At the GGA-PBEsol level, Zn₃Pt in P4/mmm shows a density of electronic states g(E) within roughly 0.2 eV on either side of the Fermi level of 0.277 states/eV per atom, an average vF of 8.747 10⁵ m/s, an arithmetic mean of the Voigt and Reuss shear moduli of 28.54 GPa, a Hill Young's modulus EH of 79.38 GPa, a stiffness matrix element C11 of 187.8 GPa and a stiffness matrix element C12 of 84.92 GPa.
According to GGA-PBEsol, CuWTi in P4/nmm (+2.4% biaxial strain in the (110) plane) has a density of electronic states g(E) within roughly 0.2 eV on either side of the Fermi level of 0.542 states/eV per atom, an unscreened plasma energy averaged over polarisation directions of 4.371 eV, a (ρλ)_avg over directions of 11.78 10⁻¹⁶ Ω m², a strain energy Es of 16.78 meV/atom and a mean in-plane stress σ∥ (positive = tensile) of 7.518 GPa.
At the GGA-PBEsol level, Pd₅Mg in Cmmm (+2.4% biaxial strain in the (001) plane) shows a density of electronic states g(E) within roughly 0.2 eV on either side of the Fermi level of 1.056 states/eV per atom, a strain energy Es of 7.233 meV/atom and a mean in-plane stress σ∥ (positive = tensile) of 2.918 GPa.
According to r²SCAN, InPdAu₂Cu in P3m1 (remark: doubtful: this method may have relaxed the cell to another structure than the given one) has a density of electronic states g(E) within roughly 0.2 eV on either side of the Fermi level of 0.381 states/eV per atom, a stiffness matrix element C11 of 142.2 GPa, a stiffness matrix element C12 of 124.3 GPa, a stiffness matrix element C13 of 92.33 GPa, a stiffness matrix element C33 of 170.1 GPa and a stiffness matrix element C44 of 6.79 GPa.
At the vdW-DF-cx level, TaVMg₂N₄ in P2/m (on the lattice of Mg2TiTaN4) shows a density of electronic states g(E) within roughly 0.2 eV on either side of the Fermi level of 0.356 states/eV per atom, a DOS spin polarization near EF of 50.95 % and a maximum spin magnetic moment on a single atom of 1.198 μB.
According to WC, Ca2Pt2Sn in Immm has a density of electronic states g(E) within roughly 0.2 eV on either side of the Fermi level of 0.505 states/eV per atom.
According to TASK, Hf4AlC2Se in P-6m2 has a density of electronic states g(E) within roughly 0.2 eV on either side of the Fermi level of 0.166 states/eV per atom.
At the GGA-PBEsol level, BiAgCd in P6₃mc shows a density of electronic states g(E) within roughly 0.2 eV on either side of the Fermi level of 0.387 states/eV per atom, an arithmetic mean of the Voigt and Reuss shear moduli of 7.67 GPa, a Hill Young's modulus EH of 22.08 GPa, a stiffness matrix element C11 of 73.74 GPa, a stiffness matrix element C12 of 67.86 GPa and a stiffness matrix element C13 of 49.15 GPa.
According to DFT-LDA, CuPtCaSr in F4̄3m (on the lattice of SrCaPtAu) has a density of electronic states g(E) within roughly 0.2 eV on either side of the Fermi level of 0.533 states/eV per atom and an average vF of 5.911 10⁵ m/s.
At the HSE level, ordered AlSnSe₁.₅S₀.₅ in Fmm2 (-1.5% uniaxial strain along [010]) shows a density of electronic states g(E) within roughly 0.2 eV on either side of the Fermi level of 0.228 states/eV per atom, a strain energy Es of 0.457 meV/atom and a stress along the uniaxial loading direction (positive for tension) of -0.351 GPa.
At the GGA-PBEsol level, ZrIr2Zn in P4/mmm (+1.5% biaxial strain in the (110) plane) shows a density of electronic states g(E) within roughly 0.2 eV on either side of the Fermi level of 0.235 states/eV per atom, an average vF of 5.690 10⁵ m/s, a strain energy Es of 8.802 meV/atom and a mean in-plane stress σ∥ (positive = tensile) of 6.146 GPa.
At the optB88-vdW level, ScSrBa₂ in P4mm shows a density of electronic states g(E) within roughly 0.2 eV on either side of the Fermi level of 1.357 states/eV per atom, an average vF of 1.985 10⁵ m/s, an arithmetic mean of the Voigt and Reuss shear moduli of 8.90 GPa, a Hill Young's modulus EH of 21.90 GPa, a stiffness matrix element C11 of 25.69 GPa and a stiffness matrix element C12 of 6.08 GPa.
According to HSE03+SOC, TiNb3C2P2 in P3m1 has a density of electronic states g(E) within roughly 0.2 eV on either side of the Fermi level of 0.236 states/eV per atom.
According to HSE, AlZr₂C in R3̄m (on the lattice of Zr2GaC) has a density of electronic states g(E) within roughly 0.2 eV on either side of the Fermi level of 0.276 states/eV per atom and an average vF of 6.060 10⁵ m/s.
At the revTPSS level, SnMoW in I4/mmm (+1% biaxial strain in the (001) plane, other dimensions held) shows a density of electronic states g(E) within roughly 0.2 eV on either side of the Fermi level of 0.360 states/eV per atom.
At the DFT-LDA level, Nb₂BSb in P6₃/mmc (on the lattice of Nb2BAs) shows a density of electronic states g(E) within roughly 0.2 eV on either side of the Fermi level of 0.305 states/eV per atom.
According to HSE, RuTi₃CN₃ in Pmm2 has a density of electronic states g(E) within roughly 0.2 eV on either side of the Fermi level of 0.149 states/eV per atom.
According to HSE, Nb4Co3Ir in I4/mmm has a density of electronic states g(E) within roughly 0.2 eV on either side of the Fermi level of 0.761 states/eV per atom.
According to LAK, In₂AgNiPd in P3m1 (at 4 GPa) has a density of electronic states g(E) within roughly 0.2 eV on either side of the Fermi level of 0.521 states/eV per atom.
According to WC, hexagonal FeGe in P6/mmm has a density of electronic states g(E) within roughly 0.2 eV on either side of the Fermi level of 0.803 states/eV per atom, a DOS spin polarization near EF of -44.58 % and a maximum spin magnetic moment on a single atom of 1.472 μB. Experiment gives it an ordered moment of 1.67 μB (hexagonal, for Fe, 4.2 K).
According to HSE, VRu3B in Pm-3m has a density of electronic states g(E) within roughly 0.2 eV on either side of the Fermi level of 0.351 states/eV per atom.
At the r2SCAN+SOC level, GaRuTi in Imma shows a density of electronic states g(E) within roughly 0.2 eV on either side of the Fermi level of 1.063 states/eV per atom.
At the DFT-LDA level, L12 Mn3Ge in Pm-3m shows a density of electronic states g(E) within roughly 0.2 eV on either side of the Fermi level of 1.492 states/eV per atom, an average vF of 1.351 10⁵ m/s, a DOS spin polarization near EF of -30.62 % and a maximum spin magnetic moment on a single atom of 2.265 μB. In experiments on it, the ordered moment is 0.87 μB (powder, for Mn, saturation magnetisation per Mn).
At the GGA-PBEsol level, TaHfCo₄Si₄ in Cmmm shows a density of electronic states g(E) within roughly 0.2 eV on either side of the Fermi level of 0.461 states/eV per atom, an arithmetic mean of the Voigt and Reuss shear moduli of 117.6 GPa, a Hill Young's modulus EH of 299.2 GPa, a VRH Poisson's ratio of 0.272, a polycrystalline P-wave velocity of 6.367 km s⁻¹ and a S-wave velocity of the polycrystalline material of 3.561 km s⁻¹.
At the WC level, AgInSn2 in P4/mmm shows a density of electronic states g(E) within roughly 0.2 eV on either side of the Fermi level of 0.394 states/eV per atom and an average vF of 9.662 10⁵ m/s.
At the r²SCAN level, TiHfSi in I4/mmm shows a density of electronic states g(E) within roughly 0.2 eV on either side of the Fermi level of 0.827 states/eV per atom, an unscreened plasma energy averaged over polarisation directions of 4.054 eV, an unscreened plasma energy in the basal plane of 4.149 eV, an unscreened plasma frequency along c of 3.858 eV, a (ρλ)_avg over directions of 11.21 10⁻¹⁶ Ω m² and a basal-plane ρλ of 10.52 10⁻¹⁶ Ω m².
According to HSE, ordered Sn₀.₃₇₅Ge₀.₃₇₅Si₀.₂₅ in P3m1 has a density of electronic states g(E) within roughly 0.2 eV on either side of the Fermi level of 0.022 states/eV per atom.
At the SOGGA level, SnTa₄C₂As in P6̄m2 shows a density of electronic states g(E) within roughly 0.2 eV on either side of the Fermi level of 0.389 states/eV per atom.
According to r²SCAN, ZnPdYSi₂ in I4̄m2 has a density of electronic states g(E) within roughly 0.2 eV on either side of the Fermi level of 0.194 states/eV per atom, an unscreened plasma energy averaged over polarisation directions of 4.480 eV, an unscreened plasma energy in the basal plane of 4.649 eV, an unscreened plasma frequency along c of 4.121 eV, a (ρλ)_avg over directions of 20.58 10⁻¹⁶ Ω m² and a basal-plane ρλ of 20.24 10⁻¹⁶ Ω m².
According to HSE, AgCu in Pm-3m has a density of electronic states g(E) within roughly 0.2 eV on either side of the Fermi level of 0.252 states/eV per atom and an average vF of 14.60 10⁵ m/s.
At the OFR2 level, GaBAsSb in Pmm2 (at 3 GPa) shows a density of electronic states g(E) within roughly 0.2 eV on either side of the Fermi level of 0.034 states/eV per atom.
At the GGA-PBEsol level, Zn₂AgLa in Fm3̄m shows a density of electronic states g(E) within roughly 0.2 eV on either side of the Fermi level of 0.397 states/eV per atom, an average vF of 4.816 10⁵ m/s, an unscreened plasma energy averaged over polarisation directions of 3.494 eV and a (ρλ)_avg over directions of 22.34 10⁻¹⁶ Ω m².